Simulation summary

| formula | symmetry | case | theory | remark | result | measured |
|---|---|---|---|---|---|---|
| orthorhombic Ba2Sr2Se3Te | Pmmm, No. 47 | - | AM05 | - | calculated bandgap energy 2.15 eV | - |
| tetragonal BaMn2PAs | I4mm, No. 107 | - | rMS-RPBEl | - | D(E) averaged from about 0.2 eV below to about 0.2 eV above EF 0.601 states/eV per atom; spin polarization near the Fermi level -18.31 %; highest spin moment of any atom 1.942 μ_B | - |
| tetragonal AgInTe2 | I-42d, No. 122 | - | DFT (PBEsol) | - | volume per atom 33.0 Å^3/atom | volume = 33.02 Å³/atom (diffraction) |
| orthorhombic WNi2 | Cmcm, No. 63 | -1% equibiaxial strain in (001) | r2SCAN meta-GGA | - | D(E) averaged from about 0.2 eV below to about 0.2 eV above EF 0.707 states/eV per atom; elastic strain energy 4.511 meV per atom; average of the two in-plane principal stresses (tension taken as positive) -5.836 GPa | - |
| monoclinic Hg2Cd4S2Te3Se | Cm, No. 8 | - | PET-OMat-S+D3(BJ) (machine-learned potential) | - | E_form -0.35 eV atom⁻¹ | - |
| tetragonal V7Ni | I4/mmm, No. 139 | - | HSE06 hybrid DFT | - | D(E) averaged from about 0.2 eV below to about 0.2 eV above EF 0.549 states/eV per atom | - |
| AlB2-type TaB2 | P6/mmm, No. 191 | -1% [0001] uniaxial strain | WC | - | D(E) averaged from about 0.2 eV below to about 0.2 eV above EF 0.328 states/eV per atom; mean Fermi speed 8.820 10⁵ m/s | - |
| orthorhombic Hf2B3 | Cmcm, No. 63 | - | DFT (PBEsol) | - | reflectance (589 nm) 46.82 %; 589 nm refractive index 3.449; 193 nm refractive index 2.055 | - |
| Pb2Cr3As2O2 | I-4m2 | -2% biaxial strain in the (001) plane | r2SCAN meta-GGA | doubtful: it relaxed to a cell whose proportions differ from the given one's by over 8% | D(E) averaged from about 0.2 eV below to about 0.2 eV above EF 0.382 states/eV per atom; spin polarization near the Fermi level 35.63 %; highest spin moment of any atom 3.450 μ_B; elastic strain energy 5.967 meV per atom; average of the two in-plane principal stresses (tension taken as positive) -2.593 GPa | - |
| tetragonal Sc4CoCu3 | P4/mmm, No. 123 | -2.4% equibiaxial strain in (001) | r2SCAN meta-GGA | doubtful | total magnetic moment per atom 0.06 μB per atom | - |
| triclinic CuClI | P-1, No. 2 | +0.75% [100] uniaxial strain | PBEsol+DMFT | - | calculated bandgap energy 0.00 eV | - |
| orthorhombic HfZr2Ru4Ge4 | Immm, No. 71 | - | r2SCAN+rVV10 | - | calculated bandgap energy 0.00 eV | - |